Computed values

When Cu2Fe2Br7 (space group #15) is calculated with r2SCAN+U+rVV10, the average volume per atom is 29.1 Å³/atom. When AuSb(PO4)2 (space group #12) is calculated with DFT (r2SCAN), the average volume per atom is 15.0 Å³/atom. In experiments on BaGa4Se7 (Pc), the volume is 26.01 Å³/atom (93 K, diffraction). When BGSe (space group #31) is calculated with r2SCAN+rVV10, the average volume per atom is 25.9 Å³/atom. We ran DFT (r2SCAN) on Sc4Sb2AsS (space group #10) and found that its average volume per atom is 22.1 Å³/atom. We ran r2SCAN+U+rVV10 on CsLiCoI4 (space group #11) and found that its average volume per atom is 38.2 Å³/atom. We ran r2SCAN+rVV10 on Au4AtCl3 (space group #35) and found that its average volume per atom is 26.5 Å³/atom. We ran DFT (r2SCAN) on PtAuSn6 (space group #12) and found that its average volume per atom is 27.1 Å³/atom. When Cs4RbCd3F12 (space group Im-3m) is calculated with DFT (r2SCAN), the average volume per atom is 19.5 Å³/atom. We ran r2SCAN+rVV10 on K2Pb5Cl12 (space group #12) and found that its average volume per atom is 30.0 Å³/atom. We ran r2SCAN+rVV10 on In3SnBi4 (space group #12) and found that its average volume per atom is 30.1 Å³/atom. As measured, TiAu2 (I4/mmm) has a volume of 16.74 Å³/atom (diffraction). When TiAu2 (space group I4/mmm) is calculated with DFT (r2SCAN), the average volume per atom is 16.9 Å³/atom. We ran DFT (r2SCAN) on Ti2NbZn (space group #139) and found that its average volume per atom is 16.4 Å³/atom.